Crystal	Symmetry	Functional	Shear modulus [GPa]	Young's modulus [GPa]	measured
3R-TaS₂	-	r2SCAN+rVV10	32	81	-
B2 RuAl	Pm3̄m	r²SCAN	117	299	shear modulus = 106 GPa (polycrystal, experimental column of Table 8), Young's modulus = 271 GPa (polycrystal, experimental column of Table 8)
pyrochlore Ca₂Sb₂O₇	-	r2SCAN+rVV10	106	262	-
LaRhS3	Pnma	r2SCAN+rVV10	49	127	-